Calculated properties

crystal & symmetry & system & theory & remark & result & experiment \\
\hline
ScGaAl2N4 & P3m1 & - & r²SCAN & - & lattice constant a 3.215 Å; lattice constant c 10.38 Å; density 4.013 g/cm³; mean distance to the nearest neighbour 1.930 Å; shortest distance from Al to its first shell of neighbours 1.896 Å; longest distance from Al to its first shell of neighbours 1.940 Å & - \\
cubic CsBaIrH6 & F-43m, No. 216 & - & r²SCAN & - & lattice constant a 8.377 Å; density 5.293 g/cm³; mean distance to the nearest neighbour 1.971 Å & - \\
Pt2Mo-type VNi2 & - & -1.6% (001) biaxial strain & r²SCAN & - & lattice constant a 2.463 Å; lattice constant b 3.475 Å; lattice constant c 7.629 Å; density 8.565 g/cm³; mean distance to the nearest neighbour 2.463 Å; shortest distance from Ni to its first shell of neighbours 2.463 Å & VNi2 (Immm): a = 2.559, b = 3.549, c = 7.641 Å (diffraction, on the paper's own axes) \\
cubic ordered Mg0.25Cd0.75S & P-43m, No. 215 & - & HSE06 & - & lattice constant a 5.829 Å; density 4.107 g/cm³; mean distance to the nearest neighbour 2.492 Å; shortest distance from Mg to its first shell of neighbours 2.460 Å; longest distance from Mg to its first shell of neighbours 2.460 Å & - \\
orthorhombic InS & Pnnm, No. 58 & - & r²SCAN & - & lattice constant a 4.707 Å; lattice constant b 10.66 Å; lattice constant c 3.963 Å; density 4.907 g/cm³; mean distance to the nearest neighbour 2.525 Å; shortest distance from S to its first shell of neighbours 2.525 Å & a = 4.443, b = 10.642, c = 3.94 Å (diffraction, on the paper's own axes), density 5.2 g/cm³ (orthorhombic, 298 K) \\
rhombohedral ordered ScTe0.5S0.5 & R3m, No. 160 & - & r²SCAN & - & lattice constant a 3.808 Å; lattice constant c 20.17 Å; density 4.907 g/cm³; mean distance to the nearest neighbour 2.675 Å; shortest distance from S to its first shell of neighbours 2.564 Å; longest distance from S to its first shell of neighbours 2.624 Å & - \\
tetragonal Ti4PtAg & P4/mmm, No. 123 & - & r²SCAN & - & lattice constant a 3.076 Å; lattice constant c 10.52 Å; density 8.246 g/cm³; mean distance to the nearest neighbour 2.768 Å & - \\
ZrHf2SSe5 & P3m1 & -0.5% uniaxial strain along [11-20] & r2SCAN+rVV10 & - & lattice constant a 3.744 Å; lattice constant c 18.45 Å; density 6.507 g/cm³; mean distance to the nearest neighbour 2.645 Å; shortest distance from Se to its first shell of neighbours 2.664 Å; longest distance from Se to its first shell of neighbours 2.700 Å & - \\
tetragonal YGaN2 & P-4m2, No. 115 & - & r²SCAN & - & lattice constant a 3.474 Å; lattice constant c 4.857 Å; density 5.289 g/cm³; mean distance to the nearest neighbour 2.073 Å; shortest distance from Ga to its first shell of neighbours 2.023 Å; longest distance from Ga to its first shell of neighbours 2.023 Å & - \\
1T-VSe2 & - & - & r2SCAN+rVV10 & - & lattice constant a 3.409 Å; lattice constant c 6.114 Å; density 5.636 g/cm³; mean distance to the nearest neighbour 2.493 Å; mean distance from V to its 6 nearest neighbours 2.493 Å & a = 3.36, c = 6.13 Å (CdI2 type (C6)) \\
rutile CrO2 & P4_2/mnm, No. 136 & - & r²SCAN & not the ground state & lattice constant a 4.445 Å; lattice constant c 2.880 Å; density 4.904 g/cm³; mean distance to the nearest neighbour 1.886 Å & a = 4.421 Å (rutile), density 4.8 g/cm³ (powder) \\
monoclinic HfSn2S5Se & Cm, No. 8 & - & r2SCAN+D3(BJ) & - & lattice constant a 13.63 Å; lattice constant b 3.670 Å; lattice constant c 8.805 Å; density 5.129 g/cm³; mean distance to the nearest neighbour 2.564 Å; β of the conventional cell 105.6 ° & - \\